Calculated properties

Q: What does r²SCAN+rVV10 give for Au$_{3}$VTe$_{4}$ (P$\bar{4}$3m, no. 215)?
A: The atomic volume is 29 Å3/atom.

Task: estimate the r2SCAN result for La$_{2}$TiN$_{2}$S$_{2}$ (I4/mmm, no. 139) (ISPIN = 1).
Answer: atomic volume 18 Å3/atom

Q: What does r2SCAN give for LiAl3B2O8 (Pmc21)?
A: The atomic volume is 8 Å3/atom.

Task: estimate the r2SCAN result for orthorhombic La$_{2}$Ti$_{2}$O$_{7}$ (Cmc2$_{1}$, no. 36).
Answer: atomic volume 13 Å3/atom
Experiment gives La2Ti2O7 (P21) a volume of 12.65 Å³/atom (diffraction).

Task: estimate the r2SCAN result for Ti6Sn2C5 (P-3m1).
Answer: atomic volume 13 Å3/atom

Q: What does r²SCAN+rVV10 give for USb$_{2}$O$_{6}$ (C2/m, no. 12)?
A: The atomic volume is 15 Å3/atom.
As measured, USb2O6 (C2/m) has a volume of 14.96 Å³/atom (diffraction).

Task: estimate the r2SCAN result for ZrNi4As2 (P42/mnm).
Answer: atomic volume 13 Å3/atom

Q: What does r²SCAN+rVV10 give for ReO3Br (Pmn21)?
A: The atomic volume is 20 Å3/atom.

Q: What does r2SCAN give for PrPaO$_{4}$ (P4/mmm, no. 123)?
A: The atomic volume is 14 Å3/atom.

Q: What does r2SCAN give for BaLa$_{3}$Ga$_{5}$Al (Amm2, no. 38)?
A: The atomic volume is 27 Å3/atom.

Q: What does r²SCAN+rVV10 give for Sn$_{3}$O$_{4}$ (P2$_{1}$/c, no. 14)?
A: The atomic volume is 16 Å3/atom.

Task: estimate the r2SCAN result for Th3GeO8 (I-42m).
Answer: atomic volume 14 Å3/atom

Task: estimate the r2SCAN result for TmAgS$_{2}$ (I4$_{1}$md, no. 109).
Answer: atomic volume 21 Å3/atom

Q: What does r2SCAN give for ZrCuSn (Pnma, no. 62)?
A: The atomic volume is 19 Å3/atom.

Q: What does r2SCAN give for BeAl$_{2}$O$_{4}$ (P$\bar{3}$m1, no. 164)?
A: The atomic volume is 8 Å3/atom.
When BeAl2O4 (Pnma) is measured, the volume is 8.14 Å³/atom (diffraction).

Task: estimate the r²SCAN+rVV10 result for beta-LiGaO$_{2}$.
Answer: atomic volume 11 Å3/atom
When it is measured, the volume is 10.75 Å³/atom (diffraction).

Task: estimate the r2SCAN result for Cu$_{9}$Mg$_{7}$Al$_{9}$Te$_{25}$ (P1, no. 1).
Answer: atomic volume 29 Å3/atom

Task: estimate the r²SCAN+rVV10 result for dolomite CaMg(CO$_{3}$)$_{2}$ (R$\bar{3}$, no. 148).
Answer: atomic volume 11 Å3/atom
When it is measured, the volume is 10.67 Å³/atom (diffraction).

Task: estimate the r2SCAN result for KBBr$_{4}$ (P4/nbm, no. 125).
Answer: atomic volume 32 Å3/atom

Q: What does PBE give for NiPtBe2 (Fm-3m)?
A: The atomic volume is 10 Å3/atom.

Task: estimate the PBE result for Ba$_{2}$Pt (Pnnm, no. 58).
Answer: atomic volume 44 Å3/atom

Task: estimate the PBEsol result for NaAcS2 (P2/m).
Answer: atomic volume 27 Å3/atom

Q: What does r²SCAN+rVV10 give for NaY$_{2}$Ru (Fm$\bar{3}$m, no. 225)?
A: The atomic volume is 22 Å3/atom.

Q: What does r2SCAN give for LiAl$_{3}$Ti$_{2}$O$_{9}$ (C2/m, no. 12)?
A: The atomic volume is 10 Å3/atom.